NiPtF6 in R-3, +1.5% biaxial strain in the (0001) plane / PET-OMat-S (machine-learned potential) / volume: 13 Å³ per atom; vs observed: unstrained NiPtF6 (R-3): volume 12.00 Å³/atom (diffraction)
intermetallic CaGa2 in I41/amd, tetragonal / r2SCAN / density of states at the Fermi level: 0.469 states/eV per atom
LaTaP2Cl2 in R-3m, rhombohedral, under 6 GPa / PBE / change in volume: -9.269 %
paraelectric LiTaO3, ε_[1-100] = -2.25%, uniaxial / HSE06 / calculated band gap: 4.8 eV; vs observed: unstrained LiTaO3 (R3c): band gap 4.8 eV (powder, UV-vis diffuse reflectance)
lead titanium oxide (Pb2TiO4) in I4/mmm, tetragonal / WC / elastic constant C11: 240.8 GPa / elastic constant C12: 90.40 GPa / elastic constant C13: 96.84 GPa / elastic constant C33: 210.8 GPa / elastic constant C44: -12.00 GPa
indium aluminum nitride (In5Al3N8) in P3m1, trigonal, biaxially strained by -1.6% in the (0001) plane / PBE / volume: 14 Å³ per atom
cubic VC / GFN1-xTB (tight binding) / volume: 9 Å³ per atom; vs observed: volume 9.14 Å³/atom (diffraction)
Mn3O2F4 in Pmn21, orthorhombic / PBE / lattice constant a: 9.646 Å / lattice constant b: 4.735 Å / lattice constant c: 4.668 Å / density: 4.249 g/cm³ / mean distance to the nearest neighbour: 1.976 Å
MnAs2O6 in P-31m, trigonal / PBE / volume: 11 Å³ per atom
monoclinic CoSb2 / PET-OMat-S (machine-learned potential) / volume: 20 Å³ per atom
In2Al2PAs3 in R3m, rhombohedral, biaxially strained by -2.4% in the (11-20) plane / r2SCAN / density of states within about 0.2 eV of the Fermi level: 0.392 states/eV per atom / energy relative to the unstrained cell: 8.980 meV/atom / mean in-plane stress, positive in tension: -3.178 GPa
intermetallic MoMnNi2 in Pmmm, orthorhombic / MACE-MPA-0 (machine-learned potential) (remark: not the ground state) / bulk modulus: 172 GPa
titanium oxide (TiO2) in P6422, hexagonal, biaxially strained by -2% in the (0001) plane / SevenNet-0 (machine-learned potential) / energy relative to the unstrained cell: 2.580 meV/atom / mean in-plane stress, positive in tension: -1.060 GPa
tantalum niobium carbide (TaNbC2) in P-6, hexagonal, lattice parameters set to TaNbN2 values / r2SCAN / density of states within about 0.4 eV of the Fermi level: 0.522 states/eV per atom
rock-salt PbTe in Fm-3m, +2.4% uniaxial strain along [001], other dimensions held / PBEsol (remark: without LO-TO splitting) / highest zone-center phonon: 42 cm⁻¹; vs observed: unstrained PbTe (Fm-3m): highest zone-centre phonon 31.7 cm⁻¹ (a transverse optical mode, at 300 K)
SnSi2CGe2 in Imm2, -1.2% biaxial strain in the (001) plane / PBE / density of states within about 0.2 eV of the Fermi level: 0.230 states/eV per atom
Cu6AlGa in Pmm2, at 5 GPa / PBE+D3 / density of states within about 0.2 eV of the Fermi level: 0.303 states/eV per atom
rubidium gold manganese chloride (Rb2AuMnCl6) in P-3m1, trigonal / PBE / density of states within about 0.2 eV of the Fermi level: 0.485 states/eV per atom / spin polarisation near the Fermi level: 75.37 % / largest spin moment on one atom: 4.011 μB
hafnium tin sulfide (HfSnS4), free-standing 2D crystal / PBEsol / mean distance to the nearest neighbour: 2.537 Å / height between the outermost atoms: 2.922 Å / lattice constant a: 3.609 Å / lattice constant b: 6.336 Å / mean distance from the Hf site to its 6 nearest neighbours: 2.543 Å
intermetallic Zn2Al3 in C2/m, monoclinic / PBEsol+D3 / density of states within about 0.2 eV of the Fermi level: 0.355 states/eV per atom
chromium bromide (CrBr2) in P42/mnm, tetragonal, under 3 GPa / rVV10 / density of states within about 0.2 eV of the Fermi level: 0.316 states/eV per atom / spin polarisation near the Fermi level: 100 % / largest spin moment on one atom: 3.527 μB / enthalpy relative to the C2/m structure: 3.86 meV/atom
vanadium niobium sulfide (VNbS4), free-standing 2D crystal, +2% uniaxial strain along the shortest lattice vector, other dimensions fixed / WC / density of states within about 0.2 eV of the Fermi level: 0.539 states/eV per atom / spin polarisation near the Fermi level: -34.05 % / largest spin moment on one atom: 0.910 μB
lead niobium zirconium oxide (Pb2NbZrO6) in P4/mmm, tetragonal, lattice parameters set to Pb2NbTiO6 values / r2SCAN / density of states within about 0.2 eV of the Fermi level: 0.322 states/eV per atom
ZnLa2P2Te in P-6m2, +1.5% biaxial strain in the (0001) plane, other dimensions held / PBE0@PBE / calculated smallest direct gap: 3.202 eV
Pt3Pd2Ni2 in R3m / PBE / density: 15.07 g/cm³ / mean distance to the nearest neighbour: 2.648 Å / lattice constant a: 2.750 Å / lattice constant c: 46.22 Å / mean distance from the Pt site to its 12 nearest neighbours: 2.781 Å
cubic PbZrO3 in Pm-3m, cubic, Pmmm initial structure / PBE (remark: doubtful: it includes the strain energy of another functional's geometry) / energy relative to the Pm-3m structure: -0.02 meV/atom
Ge4SnC3 in P3m1, trigonal, biaxially strained by +0.5% in the (0001) plane / PBE / density of states within about 0.2 eV of the Fermi level: 0.220 states/eV per atom / energy relative to the unstrained cell: 0.485 meV/atom / mean in-plane stress, positive in tension: 0.983 GPa
AuGaCl4 in C2/m / LDA / electron effective mass: 0.39 electron masses
Zn4SeS3 in P-43m / PBEsol / static dielectric constant: 9
mercury oxide (Hg2O) in Pn-3m, cubic, under 2 GPa / r2SCAN / lattice constant a: 5.131 Å / density: 10.26 g/cm³ / mean distance to the nearest neighbour: 2.222 Å / shortest distance from Hg to its first shell of neighbours: 2.222 Å / longest distance from Hg to its first shell of neighbours: 2.222 Å / change in volume: -3.497 %
Mo2SSe3 in P-3m1, trigonal, biaxially strained by +0.75% in the (0001) plane / HSE06@PBE / calculated smallest direct gap: 1.748 eV
TaNb2P3 in Cm / PBEsol / formation energy: -1.1 eV per atom